First-principles data

α-silicon nitride, neutral V$_{N}$ center (site 2 of 4), supercell size: 28 atoms
functional: HSEsol
calculated max. energy gap near E$_F$: 3.096 eV
calculated electronic gap between occupied and empty levels: 0.000 eV
total spin magnetic moment of the cell: 1 μB
highest spin moment of any atom: 0.109 μB
experiment: undoped Si3N4 (P31c): optical gap 5.6 eV (powder, diffuse reflectance edge)

triclinic PtSn$_3$S$_8$ (P$\bar{1}$, no. 2), Cl$_{S}$ center (site 1 of 4), substituted fraction x = 1/16
functional: PBE+D3(BJ)
lattice parameter a: 3.659 Å
b lattice parameter: 6.321 Å
cell length c: 11.86 Å
average distance from the dopant site to its 3 nearest neighbors: 2.755 Å
atomic volume change ΔΩ/Ω$_0$: 2.091 %

alpha-molybdenum diboride (P6/mmm, no. 191), neutral V$_{Mo}$ center, B-rich environment, 24 atoms per supercell
functional: LDA
remark: doubtful: it includes the strain energy of another functional's geometry
E$_f$: -0.18 eV

(001)-oriented rock salt indium arsenide surface (Fm$\bar{3}$m, no. 225), film thickness 11.3 Å
functional: PW91
work function: 4.51 eV
experiment: InAs (F-43m): work function 4.55 eV (300 K, photoelectric emission)

fluorite-type strontium chloride (Fm$\bar{3}$m, no. 225), neutral V$_{Sr}$ center, supercell size: 24 atoms
functional: r2SCAN
average outward relaxation of the first-neighbor shell around the defect: 0.085 Å
maximum atomic displacement in the host lattice: 0.085 Å

(0001)-oriented phenacite-type germanium nitride surface, film thickness 7.8 Å
functional: PET-OMat-S (machine-learned potential)
surface energy σ: 1.95 J/m2

rhombohedral GeSi$_7$ (R3m, no. 160), In$_{Si}$ center (site 1 of 7), substituted fraction x = 1/28
functional: PET-OMat-S (machine-learned potential)
substitution energy: 1.21 eV

Ta$_2$PdS$_2$Se$_4$, two-dimensional structure
functional: PBE
lattice parameter a: 3.358 Å
b lattice parameter: 9.561 Å
mean distance to the closest neighbouring atom: 2.490 Å
z$_{max}$ − z$_{min}$ of the atomic positions: 3.723 Å
average distance between Pd and its 4 nearest neighbours: 2.448 Å

(100)-oriented tetragonal CdBaSbF surface (P4/nmm, no. 129), film thickness 9.3 Å
functional: PBEsol
ionization energy: 3.27 eV

4H-lead iodide (P6$_3$mc, no. 186), two-dimensional structure, N = 2 layers
functional: PBEsol+D3(BJ)
average electron effective mass: 0.26 mₑ

(010)-oriented monoclinic Al$_3$Ga$_2$Sb$_5$ surface (Cm, no. 8), film thickness 4.4 Å
functional: PET-OMat-S (machine-learned potential)
surface energy σ: 0.43 J/m2

(001)-oriented orthorhombic NiTiSi surface, film thickness 14.1 Å
functional: PBE
density of states N(E) averaged over approximately E$_F$ ± 0.2 eV: 0.697 states/eV per atom

cubic copper diselenide (CuSe$_2$) (Pa$\bar{3}$, no. 205), (001) surface plane, film thickness 12.1 Å
functional: PBEsol
density of states N(E) averaged over approximately E$_F$ ± 0.2 eV: 0.570 states/eV per atom

(10$\bar{1}$0)-oriented trigonal Hf$_2$CN surface (P$\bar{3}$m1, no. 164), film thickness 5.5 Å
functional: PBEsol
density of states N(E) averaged over approximately E$_F$ ± 0.2 eV: 0.753 states/eV per atom

tetragonal CoMnV$_2$ (P4/mmm, no. 123)
functional: PBEsol
total magnetic moment per atom: 0.39 Bohr magnetons per atom

(11$\bar{2}$0)-oriented trigonal AlInN$_2$ surface (P3m1, no. 156), film thickness 6.7 Å
functional: PBE
surface energy σ: 1.30 J/m2